Simulation summary

AlB₄O₆N (space group P6₃mc, hexagonal) was studied in r2SCAN, where its r2SCAN-calculated ε_inf equals 3.00. Li₂BaTiO₄ (space group Ama2, orthorhombic) was studied in r2SCAN, where its r2SCAN-calculated ε_inf equals 3.47. Within r2SCAN, NaGeB3 (space group R-3m) is found to have a r2SCAN-calculated ε_inf of 7.12. Within r2SCAN, Sr₂SnO₄ (space group P4₂/ncm, tetragonal) is found to have a r2SCAN-calculated ε_inf of 3.64. Within r2SCAN, AgInS2 (space group Pna21) is found to have a r2SCAN-calculated ε_inf of 6.46. Lu₂TeO₆ (space group P4₂/mnm, tetragonal) was studied in r2SCAN, where its r2SCAN-calculated ε_inf equals 3.84. Within r2SCAN, PbPtF6 (space group R-3) is found to have a r2SCAN-calculated ε_inf of 3.26. Within r2SCAN, Cs2TiF6 (space group Fm-3m) is found to have a r2SCAN-calculated ε_inf of 2.08. Ca₂MgSi₂O₇ (space group P2₁/c, monoclinic) was studied in r2SCAN, where its r2SCAN-calculated ε_inf equals 2.77. Within r2SCAN, MgAl₂O(BO₃)₂ (space group R-3c, rhombohedral) is found to have a r2SCAN-calculated ε_inf of 2.42. Within r2SCAN, pyrochlore AgSbO₃ is found to have a r2SCAN-calculated ε_inf of 4.25. Within r2SCAN, KSbS₂ (space group C2/c, monoclinic) is found to have a r2SCAN-calculated ε_inf of 5.32. Within r2SCAN, MgSO₄·5H₂O (space group P-1, triclinic) is found to have a r2SCAN-calculated ε_inf of 2.26. Within r2SCAN, Na2Ta3Cl9 (space group C2/m) is found to have a r2SCAN-calculated ε_inf of 4.02. Within r2SCAN, corundum-type Mg₄Ta₂O₉ is found to have a r2SCAN-calculated ε_inf of 3.59. KBr·2H₂O (space group I-42d, tetragonal) was studied in r2SCAN, where its r2SCAN-calculated ε_inf equals 2.33. As measured, SnS (Pnma) has an electronic permittivity of 19 (single crystal, along b, 300 K, oscillator fit to polarised far-infrared reflectivity). Within r2SCAN, alpha-SnS (space group Pnma, orthorhombic) is found to have a r2SCAN-calculated ε_inf of 11.13. Within r2SCAN, Li4NF (space group I41/a) is found to have a r2SCAN-calculated ε_inf of 3.49. Within r2SCAN, beta-Li₃TaO₄ is found to have a r2SCAN-calculated ε_inf of 3.55. CsAuI₂Cl (space group I4/mmm, tetragonal) was studied in r2SCAN, where its r2SCAN-calculated ε_inf equals 9.30. Within r2SCAN, Ba₂HgWO₆ (space group R-3, rhombohedral) is found to have a r2SCAN-calculated ε_inf of 5.05. Ba3MgTa2O9 (space group P-3m1) was studied in r2SCAN, where its r2SCAN-calculated ε_inf equals 4.25. Within r2SCAN, Ba₂LuNbO₆ (space group C2/m, monoclinic) is found to have a r2SCAN-calculated ε_inf of 4.54. Within r2SCAN, Sr₂HfGeO₆ (space group C2/m, monoclinic) is found to have a r2SCAN-calculated ε_inf of 4.01.